With rev-vdW-DF2, Reuss's bound, as under hydrostatic pressure, we obtain for Cs2W3O9(TeO3) [P63] an incompressibility of 48 GPa.

Calculations on alpha-CV$_2$ with revTPSS yield an E$_f$ of -0.55 eV per atom. Measurements on CV2 (phase not stated) find a formation enthalpy of -147.5 kJ/mol (298 K).

Calculations on orthorhombic perovskite O$_3$PbSr with r²SCAN+D3 yield a calculated electronic band gap of 1.03 eV. When it is measured, the band gap is 1.76 eV (optical).

With RPBE, we obtain for monticellite (CaMgO$_4$Si) an E$_f$ of -2.80 eV per atom. As measured, it has a formation enthalpy of -528.7 kcal/mol (monticellite, single crystal, 298 K).

Calculations on Fe$_2$O$_9$Se$_3$ [P6$_3$/m] with RPBE (remark: in its own antiferromagnetic order) yield a magnetic moment of 0.00 μB/atom.

Calculations on CaTiSiO5 [C2/c] with vdW-DF-cx yield an E$_f$ of -3.18 eV per atom. In experiments on CaTiSiO5 (sphene), the formation enthalpy is -2596.6 kJ/mol (298.15 K).

With BEEF-vdW, we obtain for Cl$_3$Re [R-3m] an E$_f$ of -0.77 eV per atom. When it is measured, the formation enthalpy is -263.6 kJ/mol (hexagonal, 298 K).

With r²SCAN+rVV10, we obtain for andradite garnet Ca$_3$Fe$_2$O$_{12}$Si$_3$ a cell length a of 12.030 Å. When it is measured, a = 12.048 Å (garnet, 298 K, X-ray diffraction).

With HSE06, we obtain for ICl [P21/c] (remark: it relaxed far from the starting structure) an E$_f$ of -0.15 eV per atom. When ICl (P21/c) is measured, the formation enthalpy is -8.4 kcal/mol (298 K).

Calculations on EuB6 [Pm-3m] with r²SCAN0 yield a cell length a of 4.166 Å. When it is measured, a = 4.186 Å (CaB6 type, 300 K).

Calculations on KO$_{10}$V$_4$ [Cmcm] with r²SCAN+D4 yield an E$_f$ of -2.58 eV per atom.

With PBE, we obtain for alpha-SnSe [Pnma] a high-frequency relative permittivity of 17.4. When it is measured, the electronic permittivity is 16 (single crystal, along c, 295 K, far-infrared reflectance).

With HSE06+D3, we obtain for MoPt2-type Pt$_2$V a local spin moment on V of 1.39 μ_B.

With HSE06+D3, we obtain for scheelite-type BaMoO4 [I41/a] a cell length a of 5.566 Å and a c-axis lattice parameter of 12.615 Å. Measurements on it find a = 5.62, c = 12.82 Å (scheelite, X-ray diffraction).

Calculations on FeTe2O5Br [P21/c] with r2SCAN (remark: in its own antiferromagnetic order) yield a magnetic moment of 0.00 μB/atom.

With PBEsol, we obtain for Cl$_2$Hg [Pnma] (remark: it relaxed far from the starting structure) a cell length a of 13.637 Å, a unit-cell parameter b of 6.177 Å and a c-axis lattice parameter of 4.007 Å. As measured, it has a = 12.735, b = 5.963, c = 4.325 Å (diffraction, on the paper's own axes).

With HSE06+D3, we obtain for alpha-Li2IrO3 [C2/m] a C33 of 215 GPa, a C44 of 65.6 GPa and a C66 of 73.7 GPa.

Calculations on cubic GaMo$_4$S$_8$ with PBE+U yield a cell length a of 10.361 Å. As measured, it has a = 9.74 Å (diffraction).

With PBE+D3, we obtain for Cu$_2$InMn [Fm-3m] an E$_f$ of 0.10 eV per atom.

Calculations on γ-TiAl [P4/mmm] with HSE06 yield an atomic volume of 16.3 Å3/atom.

With revTPSS, we obtain for Cs2AgF4 [Cmce] a cell length a of 14.363 Å, a unit-cell parameter b of 6.519 Å and a c-axis lattice parameter of 6.516 Å.

Calculations on CsCl-type BrCs [Pm-3m] with LAK yield a cell length a of 4.321 Å. Experimentally, BrCs (Pm-3m) has a = 4.29 Å (CsCl type).

With rVV10, we obtain for Heusler Co$_2$MnSi [Fm-3m] a local spin moment on Co of 1.10 μ_B and a local spin moment on Mn of 2.85 μ_B. In the lab, it shows an ordered moment of 0.75 μB (Heusler, for Co) and an ordered moment of 3.57 μB (Heusler, for Mn).

With HSEsol, we obtain for Magnéli phase O$_9$V$_5$ an E$_f$ of -2.71 eV per atom. Measurements on it find a formation enthalpy of -3393 kJ/mol (powder, 298.15 K, combustion calorimetry).